| Crystal | Symmetry | System | measured | Functional | Remark | Result |
|---|---|---|---|---|---|---|
| AuAlTe2 | P3m1 | - | - | DFT (PBEsol) | - | volume 30.2 Å³/atom |
| willemite-II Si3N4 | - | carbon-on-nitrogen substitution, 6.25% C | - | hybrid DFT (HSE06) | - | theoretical gap between filled and empty levels 2.424 eV; net spin moment of the cell 1 μB; largest spin moment on one atom 0.379 μB |
| Ge2BiSbTe5 | Cm | (010) facet, 12.1 Å film | - | hybrid DFT (HSE06) | - | electron affinity 3.90 eV |
| CsCl-type MgRh | - | - | a = 3.099 Å (diffraction) | DFT (PBE) | - | lattice constant a 3.123 Å |
| argutite (GeO2) | - | - | a = 4.403, c = 2.866 Å (rutile) | DFT (r2SCAN) | - | lattice constant a 4.411 Å; lattice constant c 2.870 Å |
| hexagonal FeTe | P6_3/mmc | - | volume = 17.67 Å³/atom (diffraction) | SevenNet-l3i5 (machine-learned potential) | - | volume 18.5 Å³/atom |
| ilmenite NiTiO3 | R-3 | (0001) surface, 9.2 Å film | - | PBEsol+U | doubtful: it includes the strain energy of another functional's geometry | surface energy 1.43 J/m2 |
| TaCu | R-3m | (11-20) facet, 9.7 Å film | - | DFT (PBEsol) | - | mean distance to the nearest neighbour 2.597 Å; distance between the film's outermost nuclei 8.000 Å; shortest distance between two atoms 2.524 Å |